Within G₀W₀@r²SCAN, ZnBeSi2N4 (space group #7) (start: r²SCAN) is found to have a G0W0-corrected r2SCAN minimum direct band gap of 6.64 eV and an energy difference between the lowest direct and fundamental quasiparticle gaps (G₀W₀, r²SCAN starting point) of 0.09 eV.

Measurements on PbPo (Fm-3m) find a volume of 35.77 Å³/atom (diffraction). rock salt PbPo was studied in r²SCAN, where its mean atomic volume equals 37.0 Å3/atom.

Within r²SCAN, a (100) slab of Nb6ReAu (space group #200) is found to have a specific surface energy of 2.57 J/m^2.

Within PBEsol, Ta5NbC6 (space group #12) is found to have a density of 13.51 g/cm3, a decomposition energy ΔE_d (compound minus competing phases) of 4 meV atom⁻¹ and a density of states at the Fermi level of 0.29 per eV per atom.

Within r²SCAN, the (011) surface of Sr13Ir2 (space group P-1) is found to have a specific surface energy of 0.37 J/m^2.

Within r²SCAN, CaPt2Al2 (space group #139) is found to have a formation energy from the elements of -1.11 eV/atom.

Within G0W0 with spin-orbit coupling, Ag2ZnSnTeS3 (space group #8) is found to have a calculated band gap of 0.97 eV.

Within r²SCAN, a (211) slab of Hf3P (space group #86) is found to have a work function of 3.93 eV.

wolframite-type MgWO4 (ion: H, by: interstitial, directions: 3) was studied in HSE06 (on a learned potential's structures, which DFT didn't relax again where its forces were small, with any size correction from that potential's own relaxations, and in HSE06's lattice), where its energy barrier for interstitial hydrogen migration in three dimensions with the HSE06 hybrid functional equals 1.271 eV.

Within r²SCAN, a (110) slab of half-Heusler ErAuPb is found to have a work function of 3.93 eV.

Within r²SCAN, a (001) slab of AgMg2AlTe4 (space group #121) is found to have a specific surface energy of 0.44 J/m^2.

The (201) surface of SrCu3Si2 (space group C2/m) was studied in r²SCAN, where its work function equals 3.22 eV.